IrNiGeSi in Pmn21 by PBEsol -> cell volume per atom 13.8 Å^3/atom
α-beryllium chloride by PBE+D3(BJ) (remark: doubtful) -> hole conductivity effective mass (directional harmonic mean) 3.104 m0
B3 zinc oxide, shear strain of +3.6% between the [001] and [110] directions by r²SCANh -> computed energy band gap 1.99 eV; vs lab value: unstrained ZnO (zinc blende, F-43m): band gap 3.27 eV
SrHfBi<sub>2</sub>Sb<sub>2</sub> in Aem2, #39, (100) biaxial strain, ε = +3% by PBEsol -> a 18.10 Å, unit-cell parameter b 6.383 Å, c 6.255 Å, ρ 8.525 g/cm3, mean NN distance 3.068 Å, shortest bond length from Sr to its first coordination sphere 3.350 Å
B2 VMn, shear strain of +3.6% between the [001] and [110] directions by TPSS (remark: doubtful) -> DOS near E<sub>F</sub> (about ±0.2 eV) 0.318 states/eV per atom
H2NiSeO5 in C2/c by RPBE+U -> magnetic moment 0.22 μB/atom
Pb<sub>2</sub>SnSeTe<sub>2</sub> in Imm2, #44, (010) biaxial strain, ε = -1.6% by PBEsol -> energy relative to the unstrained structure 7.181 meV atom⁻¹, mean in-plane normal stress in the tension-positive convention -2.411 GPa
TaRuCo2 in P4/mmm by PBEsol -> DOS near E<sub>F</sub> (about ±0.2 eV) 1.070 states/eV per atom, average Fermi velocity 3.133 10⁵ m/s
TbIrCoSi<sub>2</sub> in P4/nmm, #129 by PBE -> ΔE<sub>f</sub> -0.87 eV/atom
W<sub>3</sub>MoS<sub>8</sub> in Imm2, #44, -3% strain applied along the [100] axis by PBE+D3(BJ) -> computed direct gap E<sub>g</sub>,dir 1.429 eV; vs lab value: Mo0.25W0.75S2 (alloy, P63/mmc): band gap 2.27 eV (1 layer, 300 K, scanning tunnelling spectroscopy)
SnGeS<sub>2</sub> in Pmn2<sub>1</sub>, #31, shear strain of +3.6% between the [001] and [100] directions by LDA -> computed direct gap E<sub>g</sub>,dir 1.068 eV
YI3, sheet, on the lattice of SbI3 by PBE -> valence band maximum below the vacuum level 6.59 eV